Computed values

As measured, GaP0.5As0.5 (alloy, F-43m) has a smallest direct gap of 2.04 eV (polycrystal, 1e+17 carriers per cm³, 300 K, electroreflectance). According to GW (G0W0 from PBE), ordered GaP₀.₅As₀.₅ (Pmn2₁, no. 31) ((001) in-plane biaxial strain of +2%) has a computed minimum direct band gap of 1.578 eV.
In experiments on unstrained SiC (cubic, F-43m), the smallest direct gap is 6.0 eV (300 K). At the HSE06@PBE level, 19H-carborundum ((101̄0) in-plane biaxial strain of -0.5%) shows a computed minimum direct band gap of 4.146 eV.
According to mBJ, Y₃Sc₄N₇ (C2/m, no. 12) has a computed minimum direct band gap of 1.566 eV.
At the BLYP level, CdZn₅O₆ (Cm, no. 8) shows a computed minimum direct band gap of 0.638 eV.
According to HSE06 hybrid DFT, SiSn (F-43m) has a computed minimum direct band gap of 1.324 eV.
At the r2SCAN meta-GGA level, soda niter (NaNO₃) (uniaxial strain ε = +0.5% along [112̄0]) shows a computed minimum direct band gap of 3.845 eV.
As measured, unstrained Zr0.5Ti0.5O2 (alloy, Pbcn) has a band gap of 3.65 eV (diffuse reflectance at room temperature). According to BLYP, ordered Zr₀.₅Ti₀.₅O₂ (P2/c, no. 13) ((010) plane strained biaxially by +2%, remaining dimensions unchanged) has a computed minimum direct band gap of 2.796 eV.
According to HSE06 hybrid DFT, NaSrIn₃P₄ (P4̄3m, no. 215) ((001) in-plane biaxial strain of +3%) has a computed minimum direct band gap of 0.707 eV.
At the GLLB-SC level, ordered Mg₀.₆₂₅Cd₀.₃₇₅S (P222, no. 16) shows a computed minimum direct band gap of 4.391 eV.
According to DFT (PBE), HfWO₅ (I4mm, no. 107) (constrained to the TiWO₅ lattice) has a computed minimum direct band gap of 1.547 eV.
In the lab, Bi2S3 (Pnma) shows a smallest direct gap of 1.7 eV (electrodeposited film). At the PBE0 level, Bi2S3 (R-3m) shows a computed minimum direct band gap of 1.716 eV.
Experimentally, unstrained Ag2In2GeS6 (Cc) has an optical gap of 2.0 eV (single crystal, 200 K). At the DFT-LDA level, Ag₂In₂GeS₆ (Cc, no. 9) (sheared by +1.12% between the [010] and [001] axes) shows a computed minimum direct band gap of 0.583 eV.